{"compound": "ThTc2Si2", "space_group": "I4/mmm", "system": "under +1.6% of biaxial strain in the (001) plane (on the ordered crystal's own axes)", "method": "AM05", "N(E) within ~0.4 eV of EF [states/eV per atom]": 0.861}
{"compound": "α-quartz SiO2", "space_group": "P3221", "system": "(0001) surface, 9.1 Å film", "method": "r2SCAN meta-GGA", "mean nearest-neighbour distance [Å]": 1.584, "slab thickness d between the centres of the outermost atoms [Å]": 8.209, "shortest interatomic distance [Å]": 1.513}
{"compound": "chromium molybdenum silicide Cr2MoSi", "space_group": "Ama2", "method": "MACE-MPA-0 (machine-learned potential)", "ΔHf [eV/atom]": -0.25}
{"compound": "arsenic triselenide (As2Se3)", "system": "neutral As vacancy in a sheet, 30 atoms/cell", "method": "DFT (PBEsol)", "remark": "doubtful", "VBM depth below vacuum [eV]": 4.96}
{"compound": "Mn-Fe-Ni compound MnFeNi2", "space_group": "I-4m2", "system": "(100) facet, film thickness 3.6 Å", "method": "DFT (PBE)", "surface formation energy [J/m²]": 1.94}
{"compound": "Sn2TiSiO8", "space_group": "Pm", "method": "rigid-ion Morse (force field)", "remark": "doubtful: the cell and its end members may not have kept one structure", "formation energy referenced to the Pmn21 phases of SnSiO4 and SnTiO4 [meV atom⁻¹]": 7.547}
{"compound": "orthorhombic iridium monosilicide (100)", "system": "film thickness 11.1 Å", "method": "r2SCAN meta-GGA", "N(E) within ~0.2 eV of EF [states/eV per atom]": 0.577}
{"compound": "SiGe (100)", "space_group": "Pmma", "system": "7.9 Å thick hydrogen-passivated film", "method": "DFT (PBE)", "electron affinity (EA) [eV]": 3.33}
{"compound": "bismuth arsenide (BiAs)", "space_group": "R3m", "system": "(11-20) facet, film thickness 12.6 Å", "method": "DFT (PBE)", "VBM depth below vacuum [eV]": 4.49}
{"compound": "In3Ga3P2Sb4", "space_group": "Cm", "method": "DFT (PBE)", "atomic volume [Å³/atom]": 29.6}
{"compound": "rhombohedral chromium(III) chloride", "space_group": "R-3", "system": "2D sheet, 2-layer", "method": "DFT-LDA", "electron affinity (EA) [eV]": 5.16}
{"compound": "hafnium zirconium titanium nitride HfZr4Ti2N7", "space_group": "Cm", "system": "C incorporated on the N sublattice (next to 1 Hf, 2 Ti and 3 Zr), with 14.3% carbon", "method": "r2SCAN meta-GGA", "cell parameter a [Å]": 13.94, "unit-cell parameter b [Å]": 3.184, "lattice constant c [Å]": 7.810, "mean distance between the dopant and its 6 nearest neighbours [Å]": 2.236, "change in average atomic volume [%]": 1.164}
{"compound": "BiSbSeTe2", "space_group": "R3m", "method": "revPBE+D3", "remark": "doubtful: the gap is so narrow that the bands may be inverted", "effective mass of electrons [m0]": 0.13}
{"compound": "potassium tantalum niobium oxide K2TaNbO6", "space_group": "P4/mmm", "system": "neutral native O interstitial, 30 atoms/cell", "method": "DFT-LDA", "largest displacement of a host atom [Å]": 0.313}
{"compound": "Ta3Se4S2", "system": "2D sheet", "method": "DFT (PBE)", "remark": "doubtful: it includes the strain energy of another functional's geometry", "alloy formation energy referenced to the corresponding TaS2 and TaSe2 sheets [meV atom⁻¹]": -1.713}
{"compound": "Hf2SSe3", "space_group": "Pm", "system": "2D sheet, layer number N = 1", "method": "r2SCAN+rVV10", "hole effective mass (harmonic mean over directions) [m0]": 0.206}
{"compound": "Bi2Te2S", "space_group": "R-3m", "system": "2D sheet, 2-layer", "method": "DFT-LDA", "electron affinity (EA) [eV]": 4.85}
{"compound": "Au-Ag compound Au4Ag", "space_group": "R-3m", "system": "(10-11) facet, film thickness 7.4 Å", "method": "DFT (PBEsol)", "surface formation energy [J/m²]": 1.19}
{"compound": "vanadium molybdenum boride VMoB4", "space_group": "Pmmm", "system": "W incorporated on the vanadium sublattice, substituted fraction x = 1/4", "method": "DFT-LDA", "N(E) within ~0.4 eV of EF [states/eV per atom]": 0.467}
{"compound": "w-BN", "space_group": "P63mc", "experiment": "BN (F-43m): volume = 5.91 Å³/atom (diffraction)", "method": "SevenNet-l3i5 (machine-learned potential)", "atomic volume [Å³/atom]": 6.0}
{"compound": "scandium titanium tantalum oxide ScTi2TaO8", "space_group": "I-4", "method": "DFT (PBEsol)", "hole effective mass (harmonic mean over directions) [m0]": 1.712}
{"compound": "Mg3ZnF8", "space_group": "Pmmm", "method": "DFT (PBE)", "cell parameter a [Å]": 3.113, "unit-cell parameter b [Å]": 6.674, "lattice constant c [Å]": 6.687}
{"compound": "Si4CGe3", "space_group": "Amm2", "system": "S incorporated on the C sublattice, substituted fraction x = 1/4", "method": "optB88-vdW", "remark": "doubtful: it includes the strain energy of another functional's geometry", "energy of substitution [eV]": -2.75}
{"compound": "SnGeO4", "space_group": "Cmmm", "method": "DFT (PBEsol)", "cell parameter a [Å]": 6.456, "unit-cell parameter b [Å]": 6.560, "lattice constant c [Å]": 3.054, "density [g/cc]": 6.557, "mean nearest-neighbour distance [Å]": 1.932, "shortest interatomic distance [Å]": 1.891}
{"compound": "CrCoS2Br2", "system": "sheet", "method": "DFT (PBEsol)", "remark": "doubtful: the gap is so narrow that the bands may be crossed or inverted", "calculated E_gap [eV]": 0.05}
{"compound": "Pt-Au-Zn compound Pt6Au5Zn", "space_group": "P-6m2", "system": "Ag incorporated on the Au sublattice (site 2 of 3), with 20% silver", "method": "DFT (PBEsol)", "N(E) within ~0.4 eV of EF [states/eV per atom]": 0.499}
{"compound": "TiTaAl4", "space_group": "Amm2", "system": "(010) surface, 7.8 Å film", "method": "revPBE", "remark": "doubtful: it includes the strain energy of another functional's geometry", "surface formation energy [J/m²]": 1.64}
{"compound": "lanthanum yttrium aluminum oxide La3YAl4O12", "space_group": "Im-3m", "method": "MACE-MPA-0+D3(BJ) (machine-learned potential)", "atomic volume [Å³/atom]": 10.7}
{"compound": "scheelite-type hafnium germanate (001)", "system": "film thickness 5.3 Å", "method": "DFT (PBE)", "surface formation energy [J/m²]": 0.86}
{"compound": "cubic dititanium carbide", "method": "MACE-MPA-0 (machine-learned potential)", "ΔHf [eV/atom]": -0.68}
{"compound": "Pd-Ni compound PdNi2", "space_group": "I4/mmm", "system": "(101) facet, film thickness 7.7 Å", "method": "DFT (PBE)", "N(E) within ~0.2 eV of EF [states/eV per atom]": 1.694, "spin polarization around the Fermi energy [%]": -78.20, "maximum spin magnetic moment on a single atom [Bohr magnetons]": 0.832}
{"compound": "CuAu-ordered AlGaAs2", "method": "HSE06 hybrid DFT", "calculated E_gap [eV]": 1.69}